Computed values

HSE06 gives Sr2TaNO3 (Immm) (at 4 GPa) an average volume per atom of 14.3 A^3/atom.
r2SCAN predicts that ordered Sc0.5In0.5N (R-3m) (on the lattice of YScN2) has a theoretical Eg of 1.92 eV.
PBEsol gives In3AlP2As2 (Cm) a ΔEf of -0.25 eV/atom.
MACE-MPA-0 (machine-learned potential) predicts that Hf4Zr2InBi2 (Amm2) has a frequency of the lowest Γ-point optical mode (negative values denote imaginary frequencies) of 46.52 cm-1.
HSE12+SOC predicts that MgCa (Pm-3m) has a bulk modulus B0 of 26 GPa.
PBEsol predicts that V2MoO8 (Cmm2) (-1.5% uniaxial strain along [100]) has an average volume per atom of 12.9 A^3/atom. Measurements on unstrained V2MoO8 (Cmm2) find a volume of 13.18 Å³/atom (diffraction).
v2-sregTM gives Zr2MoSn2Se10 (P3m1) an average DOS within approximately ±0.4 eV of the Fermi level of 0.262 states/eV per atom.
r2SCAN gives SbNO (I212121) (-3% uniaxial strain along [001]) a hole conductivity effective mass (directional harmonic mean) of 2.867 m_0, an E_strained − E_unstrained of 0.833 meV/atom and a uniaxial tensile stress (negative in compression) of -0.440 GPa.
HSE06 gives Al7PAs2Sb4 (R3m) (at 6 GPa) a theoretical minimum direct energy gap of 1.241 eV and a hole conductivity effective mass (directional harmonic mean) of 0.304 m_0.
LDA predicts that CdHgTiSe4 (I-4) has an average volume per atom of 25.3 A^3/atom.
PET-MAD-S 1.6 (machine-learned potential) gives Sr4Ga3Si (Pmm2) an average volume per atom of 30.2 A^3/atom.
SCAN predicts that CdHg3STe3 (Amm2) has a ΔEf of -0.21 eV/atom.
r2SCAN predicts that Au2CoSn (P4/mmm) has a net magnetic moment μ of 0.49 μ_B/atom.
PET-OMat-S (machine-learned potential) predicts that TiCo2CuAlGa (Pmm2) (Pmm2 order with 0% unlike pairs) has an average volume per atom of 12.8 A^3/atom.
BLYP predicts that Tl2TaSCl5 (I4mm) has an average volume per atom of 31.7 A^3/atom.
MS2 gives hafnium(III) nitride (P-62m) (+3% biaxial strain in the (0001) plane, other dimensions held) an average DOS within approximately ±0.2 eV of the Fermi level of 0.649 states/eV per atom.